At the MACE-MPA-0 (machine-learned potential) level, rhombohedral Pd<sub>5</sub>Ni (R32) shows an atomic volume of 15 Å³ per atom. At the r²SCAN level, NaLiCuF6 (P312) shows an atomic volume of 12 Å³ per atom. According to GGA-PBEsol, HfNbWC3 (P3m1) has an atomic volume of 11 Å³ per atom. At the MACE-MPA-0 (machine-learned potential) level, tetragonal Cs<sub>2</sub>CuAuCl<sub>6</sub> (I4/mmm) shows an atomic volume of 31 Å³ per atom. At the r²SCAN level, tetragonal CePdAl<sub>3</sub> (I4mm) shows an atomic volume of 19 Å³ per atom. At the PET-OMat-S (machine-learned potential) level, TaSiGe (Fmm2) shows an atomic volume of 16 Å³ per atom. According to GGA-PBEsol, orthorhombic MgYHgIn (Imm2) has an atomic volume of 23 Å³ per atom. According to r²SCAN, rhombohedral YTi<sub>3</sub>O<sub>6</sub> (R3) has an atomic volume of 11 Å³ per atom. According to PET-OMat-S (machine-learned potential), monoclinic CsZnInP<sub>2</sub> (C2/m) has an atomic volume of 29 Å³ per atom. At the SevenNet-l3i5 (machine-learned potential) level, CaLaS2 (P4/mmm) shows an atomic volume of 25 Å³ per atom. At the r2SCAN+D3(BJ) level, monoclinic Bi<sub>2</sub>Sb<sub>4</sub>STe<sub>8</sub> (Cm) shows an atomic volume of 33 Å³ per atom. At the r²SCAN level, orthorhombic CaNiIn<sub>4</sub> (Cmcm) shows an atomic volume of 22 Å³ per atom. As measured, CaNiIn4 (Cmcm) has a volume of 22.13 Å³/atom (diffraction). At the MACE-MPA-0 (machine-learned potential) level, WSeO6 (P312) shows an atomic volume of 11 Å³ per atom. According to GGA-PBEsol, Ba3CaLa2Nb2O12 (Pm) has an atomic volume of 15 Å³ per atom. According to r²SCAN, YSe2 (P-1) has an atomic volume of 27 Å³ per atom. At the r²SCAN level, hexagonal ordered NaSe<sub>0.5</sub>S<sub>0.5</sub> (P6<sub>3</sub>mc) shows an atomic volume of 24 Å³ per atom.